First-principles data

crystal & symmetry & case & theory & remark & result & measured \\
\hline
Cs4Ag3Au & #123 & - & HSE06 & - & theoretical energy band gap 0.0 eV & - \\
V2F7 & #15 & - & r2SCAN+U & - & ρ_calc 3.02 g/cm³ & - \\
KAcTe2 & #225 & - & HSE06 & - & theoretical energy band gap 1.4 eV & - \\
Cs2TlCrF6 & #225 & - & r2SCAN & - & volume 19 Å3/atom & - \\
chalcostibite copper antimony disulfide & - & - & HSE06 & - & net magnetic moment μ 0.0 μ_B/atom & - \\
VOF2 (vanadium oxydifluoride) & #99 & - & r2SCAN+rVV10 & - & net magnetic moment μ 0.0 μ_B/atom & - \\
B2H6 (diborane) & #14 & - & r2SCAN+D4 & - & theoretical minimum direct band gap 5.94 eV & - \\
CoO2H (cobalt oxyhydroxide) & #166 & NSP calculation & r2SCAN & - & modulus of rigidity (G) 78 GPa; tensile modulus 211 GPa & - \\
V2MoO6 & P42/mnm & - & r2SCAN & - & volume 10 Å3/atom & - \\
Hf3Au2 & #129 & - & r2SCAN & - & net magnetic moment μ 0.0 μ_B/atom & - \\
EuClF (europium fluorochloride) & #62 & - & r2SCAN & the magnetic order is undecided & net magnetic moment μ 2.3 μ_B/atom & - \\
LiGaH4 (lithium gallium hydride) & #63 & - & r2SCAN & - & mass loss as H2 in the first decomposition step 4.10 % & - \\
La3Al11 & Immm & - & PBE & - & net magnetic moment μ 0.0 μ_B/atom & - \\
Cr2(SO4)3 (chromium(III) sulfate) & #148 & - & r2SCAN & - & ρ_calc 3.09 g/cm³; energy relative to competing phases -171 meV/atom; cohesive energy Ec 4.66 eV atom⁻¹ & density 3.012 g/cm³ (powder) \\
RbPbThF7 & P21/m & - & r2SCAN & - & net magnetic moment μ 0.0 μ_B/atom & - \\
IrBeAl & Fdd2 & - & r2SCAN & - & E_f -0.8 eV atom⁻¹ & - \\
UBi2 (uranium dibismuthide) & #129 & - & r2SCAN+rVV10 & - & volume 30 Å3/atom & volume 29.33 Å³/atom (diffraction) \\
Cr3MnSi2B4 & #25 & - & PBE & - & net magnetic moment μ 0.1 μ_B/atom & - \\
PbCl2 (lead chloride) & #189 & - & r2SCAN & - & r2SCAN electronic dielectric constant 5.09 & PbCl2 (Pnma): electronic permittivity 4.5 (square of refractive index) \\
BaFe2O4 (barium monoferrite) & #82 & transition: Curie & r2SCAN linear response, mean field & - & Curie temperature TC in the mean-field approximation (linear-response method) 1536 K & - \\
BaB2O3F2 & #150 & - & r2SCAN & - & theoretical energy band gap 7.7 eV & - \\
Rb2TiVBr6 & #164 & - & r2SCAN+U+rVV10 & - & E_f -1.6 eV atom⁻¹ & - \\
FeReF7 & #1 & - & r2SCAN+U & - & max. atomic moment 3.85 Bohr magnetons; magnetization 0.00 T; energy of the lowest non-ferromagnetic order relative to the ferromagnetic state -108.3 meV per magnetic atom & - \\
elpasolite Rb2NaAlF6 & Fm-3m & - & r2SCAN & - & bulk modulus K 50 GPa & - \\